Formula & Space group & System & Functional & Remark & Result & expt. \\
\hline
TaVSi2As2 & P4mm & neutral Ta-on-As antisite (next to 4 As, 4 Ta and 1 V), 24-atom cell & GGA-PBEsol & - & density of electronic states g(E) within roughly 0.4 eV on either side of the Fermi level 0.349 states/eV per atom & - \\
B2 C1 S1(110) surface & I-42d, tetragonal & slab thickness = 10.2 Å & GGA-PBEsol & - & calculated E$_{gap}$ 0.59 eV & - \\
SrClBr & P4/nmm & neutral Cl vacancy, 24-atom cell, from the pure elements & r²SCAN & - & defect formation enthalpy ΔH$_{f}$ 4.88 eV & - \\
Ba5 Se4 Te1(100) surface & Immm, orthorhombic & slab thickness = 9.4 Å & r²SCAN & - & CBM depth below vacuum 1.93 eV & - \\
Ru3 W1(100) surface & I4/mmm, tetragonal & slab thickness = 7.6 Å & HSE & doubtful: it includes the strain energy of another functional's geometry & surface formation energy 3.37 J/m^2 & - \\
Ag2 Al1 Ca1 S4 & I-42m, tetragonal & neutral silver vacancy defect, 32 atoms per supercell, pure elements as reference & LDA & doubtful: it includes the strain energy of another functional's geometry & defect formation enthalpy ΔH$_{f}$ 0.71 eV & - \\
Hf3 P1 Te3 & P2$_{1}$/m, monoclinic & - & r²SCAN & - & smallest interatomic separation 2.530 Å & - \\
samarium orthovanadate(101) surface & I4$_{1}$/a, tetragonal & slab thickness = 9.3 Å & GGA-PBEsol & - & density of electronic states g(E) within roughly 0.2 eV on either side of the Fermi level 1.152 states/eV per atom; spin polarisation near the Fermi level 100 %; maximum spin magnetic moment on a single atom 4.929 μB & - \\
Ga1 In1 Pd2 & P6$_{3}$/mmc, hexagonal & cadmium dopant on an indium site, substitution level 1/8 & r²SCAN & - & density of electronic states g(E) within roughly 0.4 eV on either side of the Fermi level 0.301 states/eV per atom & - \\
F1 In1 O3 Se1(001) surface & P-1, triclinic & slab thickness = 6.5 Å & WC & - & ionisation energy 6.72 eV & - \\
orthorhombic MnNiGe & Pnma & (010) surface, 7.3 Å film & LDA & doubtful: it includes the strain energy of another functional's geometry & surface formation energy 2.38 J/m^2 & - \\
Pt1 Sc2 Sn1(110) surface & P4/mmm, tetragonal & slab thickness = 4.6 Å & vdW-DF & - & density of electronic states g(E) within roughly 0.2 eV on either side of the Fermi level 0.864 states/eV per atom & - \\
HfSe3 & P21/m & - & r2SCAN+D3(BJ) & - & unit-cell edge length a 5.398 Å; cell parameter along the b axis 3.725 Å; length of lattice vector c 9.457 Å & a = 5.379 Å (295 K, powder X-ray diffraction, on the paper's own axes) \\
Au1 N2 Si1 Ti4 & P-6m2, hexagonal & neutral gold self-interstitial, periodic cell with 32 atoms & r²SCAN & - & largest displacement of a host atom 0.883 Å & - \\
C2 Cs1 Pt1 Rb1 & P3m1, trigonal & neutral antisite cesium on the rubidium sublattice, 30 atoms per supercell, pure elements as reference & r²SCAN & - & defect formation enthalpy ΔH$_{f}$ -0.08 eV & - \\
YCuSnS3 & Ama2 & Cd substituting for Cu, 1 in 6 & BEEF-vdW & doubtful: it includes the strain energy of another functional's geometry & substitution energy E$_{sub}$ 1.39 eV & - \\
C1 N2 Ti6(001) surface & P4$_{2}$/mnm, tetragonal & slab thickness = 18.2 Å & r²SCAN & - & surface formation energy 2.88 J/m^2 & - \\
Mg2RuSn & P63/mmc & - & HSE & - & calculated E$_{gap}$ 0.00 eV & - \\
Al1 Ge1 Pt4 Sc2(010) surface & Amm2, orthorhombic & slab thickness = 8.8 Å & v2-sregTM & - & density of electronic states g(E) within roughly 0.2 eV on either side of the Fermi level 0.420 states/eV per atom & - \\
ZnCdHg2Te4 & P-42m & - & MACE-MPA-0 (machine-learned potential) & - & cell volume per atom 35.1 Å3/atom & - \\
O4 Pb1 Zr1 & I4$_{1}$/a, tetragonal & - & MACE-MPA-0 (machine-learned potential) & - & lowest q = 0 optical phonon frequency ν$_{opt}$ (minus sign if imaginary) 54.87 cm-1 & - \\
Cu1 Ga3 Sc2(11-20) surface & P3m1, trigonal & slab thickness = 10.5 Å & HISS & - & calculated E$_{gap}$ 0.00 eV & - \\
RhTeBr & P3m1 & sheet, 3 layers & r2SCAN+D3(BJ) & doubtful & CBM depth below vacuum 3.97 eV & - \\
Cu2 Ga1 Ni3 & Cmmm, orthorhombic & - & MACE-MPA-0 (machine-learned potential) & without LO-TO splitting & highest Γ-point phonon frequency 246 cm-1 & - \\
cubic Laves phase NbCr$_{2}$ & - & ruthenium dopant on a chromium site, substitution level 1/16 & GGA-PBEsol & - & density of electronic states g(E) within roughly 0.4 eV on either side of the Fermi level 1.185 states/eV per atom & - \\
Ir3 Ru3 V2 & P-6m2, hexagonal & gold dopant on an iridium site, substitution level 1/9 & optB88-vdW & - & density of electronic states g(E) within roughly 0.4 eV on either side of the Fermi level 0.987 states/eV per atom & - \\
Ag1 Cu1 La1 & - & (110)-oriented film, thickness: approx. 8 Å, indexing: ordered cell, substitution: Lu for outermost La & BEEF-vdW & - & density of electronic states g(E) within roughly 0.2 eV on either side of the Fermi level 0.701 states/eV per atom & - \\
Ta5W4Cu & P4/mmm & - & PET-OMAD-S (machine-learned potential) & - & cell volume per atom 16.2 Å3/atom & - \\
Co1 Fe5 & P4/mmm, tetragonal & - & GGA-PBEsol & - & unit-cell edge length a 2.796 Å; length of lattice vector c 8.440 Å & - \\
Cd5S3Se2 & Imm2 & - & HSE & - & calculated E$_{gap}$ 1.67 eV & - \\
HgGa2Po4 & I-42m & (101) surface, 11.0 Å film & r²SCAN & - & calculated E$_{gap}$ 0.81 eV & - \\
Al2SiSe & I-42d & (110) surface, 6.0 Å film & SevenNet-l3i5 (machine-learned potential) & - & surface formation energy 0.56 J/m^2 & - \\